First-principles data

Formula; Symmetry; System; Method; Remark; Result; expt.
gamma-Si3N4; -; Al on the Si site (6-fold site), 1 in 12; AM05; doubtful; "total spin moment ms of the cell 0.492 Bohr magnetons; maximum atom-resolved spin moment 0.060 Bohr magnetons"; -
CdHgTe2; R3m; -; r2SCAN; -; formation energy per atom -0.4 eV/atom; -
(0001) corundum-type In2O3 surface; -; 12.3 Å film; MACE-MPA-0 (machine-learned potential); -; surface energy σ 1.1 J/m2; -
(110) FeCoNi2 surface; Pmm2; 4.1 Å film; r2SCAN; -; WF 4.9 eV; -
In2Ga2Te2SeS; Cm; -; r2SCAN+D3(BJ); -; formation energy per atom -0.5 eV/atom; -
NbSb2O7F; Cmmm; -; SevenNet-0 (machine-learned potential); -; V/N 13 Å^3/atom; -
LaRhSb; P-62m; -; PBEsol; -; V/N 22 Å^3/atom; -
ZrSSe; P-6m2; Cl on the Se site, 1 in 8; SevenNet-0 (machine-learned potential); doubtful: it includes the strain energy of another functional's geometry; substitution energy E_sub -0.9 eV; -
D019 Ti3In; P63/mmc; -; PBEsol; -; formation energy per atom -0.2 eV/atom; -
MoRu; P-6m2; (11-20) surface, 9.7 Å film; PBEsol; -; average DOS within approximately ±0.2 eV of the Fermi level 1.062 states/eV per atom; -
Li3Bi; -; (0001) film, about 8 Å thick, with Ag for the outermost Li; PBE; -; WF 3.3 eV; -
TaMoN2; P3m1; -; PBEsol; -; "lattice constant a 2.873 angstrom; c-axis length 11.46 angstrom"; -
TiSe; Pnma; Sn substituting for Ti, 6.25% Sn; PBEsol; -; "lattice constant a 6.507 angstrom; unit cell dimension b 3.423 angstrom; c-axis length 6.212 angstrom; avg. dopant–NN distance (8 neighbors) 2.831 angstrom; ΔV/V (per-atom volumes) 2.736 %"; -
GeSiCSn; P63mc; neutral missing C atom, 32-atom cell; PBEsol; -; average DOS within approximately ±0.4 eV of the Fermi level 0.166 states/eV per atom; -
(11-20) In2GaP2Sb surface; P3m1; 8.5 Å film; PBEsol; -; ionisation energy 4.8 eV; -
(010) TiTaSi4 surface; Amm2; 7.1 Å film; PBEsol; -; WF 4.7 eV; -
(110) chalcopyrite MgSnAs2 surface; -; 6.5 Å film; PBE; -; ionisation energy 5.1 eV; -
TaNbO2S2; Cm; -; PBE+D3(BJ); -; formation energy per atom -1.7 eV/atom; -
(111) cubic BaCl2 surface; Fm-3m; 12.5 Å film; PBEsol; -; ionisation energy 7.1 eV; -
GeSi2; P3m1; In on the Ge site (site 2 of 2), 1 in 8; PBE; -; "calculated energy gap between occupied and unoccupied states 0.000 eV; calculated widest band gap in the vicinity of the Fermi level 0.213 eV"; -
(100) Ga3PAs2 surface; Imm2; 7.9 Å film; PBE; -; ionisation energy 5.1 eV; -
Hf4PtS8Te2; -; sheet; PBE; -; ionisation energy 5.0 eV; -
(010) Sr3P4 surface; Fdd2; 12.9 Å film; LAK; -; electron affinity (EA) 2.2 eV; -
anatase HfO2; I41/amd; (110) surface, 5.7 Å film; HSE06@PBE; -; electron affinity (EA) 2.6 eV; HfO2 (phase not stated): electron affinity = 2.5 eV
(100) T′-La2CuO4 surface; -; 9.9 Å film; PBEsol; -; WF 4.3 eV; -
cinnabar-type CdTe; -; -; PBE; -; V/N 32 Å^3/atom; CdTe (F-43m): volume = 34.01 Å³/atom (diffraction)
(11-20) wurtzite CdSe surface; -; 10.8 Å film; PBE+D4; -; ionisation energy 5.8 eV; CdSe (P63mc): ionisation energy = 6.65 eV
HfSn3Se8; -; sheet; PBEsol; -; electron affinity (EA) 5.7 eV; -
Al3In2GaSe6; -; sheet; optB86b-vdW; doubtful; ionisation energy 5.9 eV; -
Tl6TeO6; R-3; (0001) surface, 7.5 Å film; PBE; -; electron affinity (EA) 3.7 eV; -
CdSnP2; P3m1; -; PET-OMat-S (machine-learned potential); -; lowest ω_opt(Γ) (< 0 if imaginary) 48.69 1/cm; -
Hf2ZrSSe5; Cm; sheet, 2 layers; HSE06@PBE; -; calculated band-gap energy 1.4 eV; -